{"formula": "NaSnP", "sg": "P63mc", "xc": "LDA", "calculated band-gap energy [eV]": 0.49, "observed": "optical gap 0.95 eV (from a Tauc plot for an indirect gap, at an unstated temperature, by diffuse reflectance)"}